BaCoGeO4 (Cc) was studied in r2SCAN+U, where its volume per atom equals 15.9 Å³/atom.

Fe1 K3 O4 (C2/c) was studied in r2SCAN+U, where its volume per atom equals 17.9 Å³/atom. Experiment gives Fe1 K3 O4 (Pnma) a volume of 17.15 Å³/atom (diffraction).

Within r2SCAN+U, Co5 F12 (P1̄) is found to have a volume per atom of 12.7 Å³/atom.

Within r2SCAN+rVV10, chalcopyrite TlCuS₂ is found to have a volume per atom of 21.9 Å³/atom. Experiment gives it a volume of 21.87 Å³/atom (diffraction).

Within DFT (PBE), La5Ir2Sn (I4/mcm) is found to have a volume per atom of 29.4 Å³/atom.

CH₄O₂Se (P2₁) was studied in r2SCAN+D4, where its volume per atom equals 10.9 Å³/atom.

SrCaPb (Pnma) was studied in r2SCAN meta-GGA, where its volume per atom equals 35.6 Å³/atom. In experiments on it, the volume is 35.84 Å³/atom (diffraction).

Within r2SCAN+U, Co1 O6 Sr2 Tc1 (C2/m) is found to have a volume per atom of 12.2 Å³/atom.

B1 N1 U2 (P3̄m1) was studied in r2SCAN meta-GGA, where its volume per atom equals 14.4 Å³/atom.

B4 Ca1 Ir4 (P4₂/n) was studied in DFT (PBE), where its volume per atom equals 12.9 Å³/atom.

Within r2SCAN meta-GGA, LiHgVO4 (Cmcm) is found to have a volume per atom of 13.1 Å³/atom.

Within r2SCAN meta-GGA, Ni3 S2 Sb2 (R3̄c) is found to have a volume per atom of 17.2 Å³/atom.

Lu1 Pt1 Sn1 (P6̄2m) was studied in DFT (PBE), where its volume per atom equals 21.3 Å³/atom.

Na6 O4 Zn1 (P6₃mc) was studied in r2SCAN meta-GGA, where its volume per atom equals 12.9 Å³/atom.

Within r2SCAN meta-GGA, Ge2 Si4 V3 (I4/mmm) is found to have a volume per atom of 13.2 Å³/atom.

ordered Au₃Se₀.₅S₁.₅ (P1) was studied in r2SCAN+D4, where its volume per atom equals 24.8 Å³/atom.

Br4 K2 Mo1 (P4/mmm) was studied in r2SCAN+U+rVV10, where its volume per atom equals 33.8 Å³/atom.

Ruddlesden-Popper SrLa₂Al₂O₇ (I4/mmm) was studied in r2SCANh, where its volume per atom equals 12.0 Å³/atom.

Co1 Nb1 Pt2 (I4/mmm) was studied in r2SCAN+rVV10, where its volume per atom equals 14.6 Å³/atom.

Ca2GaTaO6 (R-3) was studied in r2SCAN meta-GGA, where its volume per atom equals 11.5 Å³/atom.

Bi5 I5 S3 Se2 (Cm) was studied in r2SCAN+D4, where its volume per atom equals 34.0 Å³/atom.

Within r2SCAN meta-GGA, Fe5 Rh7 (P4/mmm) is found to have a volume per atom of 13.6 Å³/atom.

Cl3 I4 Nb3 Te1 (P3m1) was studied in r2SCAN+rVV10, where its volume per atom equals 29.4 Å³/atom.

Within r2SCAN0, CsCl-type CsBr (Pm3̄m) is found to have a volume per atom of 40.0 Å³/atom.